Calculated properties

crystal	symmetry	system	theory	remark	bulk modulus [GPa]	observed
hexagonal Mg3AgGa2Al3	No. 189	-	PBEsol	-	69	-
tetragonal Li2MgHgSb2	No. 115	-	PBEsol	-	41	-
Cs2Rb2MgCd3P4	Fmm2	-	PBEsol	-	23	-
CdHg3Te2Se2	C2	-	Stillinger-Weber (force field)	-	47	-
trigonal In2GaPSb2	No. 156	-	MACE-MPA-0 (machine-learned potential)	-	49	-
orthorhombic HfNbTi2N4	No. 65	-	PBEsol	-	301	-
YZn2Al2	I4/mmm	-	PBEsol	-	89	-
hexagonal Y2Ni2GeSi	No. 187	-	LDA	-	112	-
tetragonal ZrLiAg	No. 129	-	HSE06	-	52	-
cubic La2IrRh	No. 225	-	PBEsol	-	106	-
hexagonal NbRu2	No. 194	-	PBEsol	-	267	-
monoclinic ScBr2I	No. 12	-	rVV10	-	18	-
ReAlSn	I4mm	-	PET-OMat-S (machine-learned potential)	-	154	-
rhombohedral Zr2RuCo3	No. 166	-	HSE06	-	210	-
Ca4PdPtAu2P4	Imm2	-	PET-OMat-S (machine-learned potential)	-	76	-
monoclinic K2Li2ThO4	No. 12	-	PBEsol	-	49	-
trigonal CsTlZrF6	No. 149	-	PBEsol	-	15	-
L12 HfIr3	-	-	PET-OMAD-S (machine-learned potential)	-	273	bulk modulus 297.9 GPa (sound velocity)
orthorhombic InGaMgO4	No. 74	-	PBEsol	-	154	-
CdYAl	P63/mmc	-	MACE-MPA-0 (machine-learned potential)	-	56	-
hexagonal La2NiCuGe2	No. 187	-	PBEsol	-	90	-
orthorhombic LuIn2S4	No. 74	-	PBEsol	-	61	-
hexagonal YNi3Ag2	No. 191	-	MACE-MPA-0 (machine-learned potential)	-	123	-
monoclinic MgLa2HfO6	No. 12	-	MACE-MPA-0 (machine-learned potential)	-	133	-
Pb2CdSnSe4	P2/m	-	PET-OMAD-S (machine-learned potential)	-	52	-
orthorhombic Ba2Rh4Ga2AsP	No. 38	-	PET-OMat-S (machine-learned potential)	-	60	-
rhombohedral Ca2AuZn3	No. 166	-	MACE-MPA-0 (machine-learned potential)	-	55	-
tetragonal CsCaP	No. 129	-	optB88-vdW	-	26	-
tetragonal BaScSn	No. 129	-	SevenNet-l3i5 (machine-learned potential)	doubtful: it relaxed to a cell whose proportions differ from the given one's by over 8%	26	-
tetragonal TiAuIn2	No. 123	-	HSE06	-	108	-
Ca4Ga2Al	R-3m	-	PBEsol	-	33	-
δ′-NbN	P63/mmc	at 10 GPa	r2SCAN	-	376	NbN (hexagonal epsilon, P63/mmc) at ambient pressure: bulk modulus 373 GPa (ceramic, 300 K, ultrasonic measurements)